DFT results

Within r2SCAN, Ta2WMoP4 (Pmm2) (-0.5% uniaxial strain along [100]) is found to have a density of states within about 0.2 eV of the Fermi level of 0.428 states/eV per atom, an energy relative to the unstrained cell of 0.297 meV/atom and a uniaxial stress, positive in tension of -1.255 GPa. Within LDA, rhombohedral Al3BSb4 (R3m) is found to have a density of states within about 0.2 eV of the Fermi level of 0.029 states/eV per atom. When ZrFe2 (Fd-3m) is measured, the ordered moment is 2.11 μB (single crystal, for Fe, 4.2 K, polarized and unpolarized neutron diffraction). Within PW91, C15 ZrFe2 is found to have a density of states within about 0.2 eV of the Fermi level of 0.886 states/eV per atom, a spin polarisation near the Fermi level of -16.16 % and a largest spin moment on one atom of 1.730 μB. An atomically thin sheet of PdTiMoSe6 (+2.4% in-plane biaxial strain) was studied in vdW-DF-cx, where its density of states within about 0.2 eV of the Fermi level equals 0.275 states/eV per atom.